Calculated properties

* Ti5Te4 (#87), Cu_Ti (12-fold site), 1-in-15 replacement: r2SCAN+rVV10 density of states within about 0.4 eV of the Fermi level 0.766 states/eV per atom
* Ti3VCo4 (#123): SevenNet-0 (machine-learned potential) (remark: without LO-TO splitting) highest zone-center phonon frequency 207 cm-1
* La4PdSeSO (#2): PBEsol mean distance from O to its 6 nearest neighbours 2.699 Å
* TiNbAlN (#187), V_Al⁰ (next to 6 Al and 6 Nb), relative to the pure elements, supercell of 32 atoms: HSE06 (remark: doubtful: it includes the strain energy of another functional's geometry) formation energy 3.17 eV
* keatite (silicon dioxide) (#96), As_Si (site 1 of 2), 1-in-12 replacement: N12 calculated widest gap near the Fermi level 3.664 eV, calculated gap between filled and empty levels 0.849 eV; vs experiment: undoped SiO2 (hexagonal, P3121): band gap 8.9 eV (direct)
* LaBiO4, (001) film, about 10 Å thick (on the ordered crystal's own axes), with Se for the outermost O: PBEsol mean distance to the nearest neighbour 2.177 Å, height between the outermost atoms 11.18 Å, distance from a replaced site to the nearest atom of the rest of the film 2.574 Å
* selenium(IV) oxide (SeO2) (#26), Bi_Se (site 2 of 2), 1-in-8 replacement: HSE06+D3(BJ) (remark: doubtful) calculated widest gap near the Fermi level 2.196 eV
* PbSe (P63/mmc), (11-20) surface, 6.3 Å film: HSE06 (remark: doubtful: it includes the strain energy of another functional's geometry) surface energy 0.48 J/m2
* SrCa7 (#225), K_Sr, 1-in-4 replacement: rev-vdW-DF2 (remark: doubtful: it includes the strain energy of another functional's geometry) substitution energy 0.58 eV
* Zr6FeZn (#12), V_Zn⁰, 32 atoms per supercell: r2SCAN+rVV10 density of states within about 0.4 eV of the Fermi level 1.031 states/eV per atom, spin polarisation near the Fermi level -3.97 %, net spin moment of the cell 3.3 μB, largest spin moment on one atom 1.937 μB
* monoclinic zinc diarsenide: PBEsol calculated widest gap near the Fermi level 0.237 eV, calculated gap between filled and empty levels 0.237 eV; vs experiment: band gap 0.98 eV (300 K, exciton line in transmission plus binding energy)
* AgZnGaS3 (#8): r2SCAN volume 20.9 Å³/atom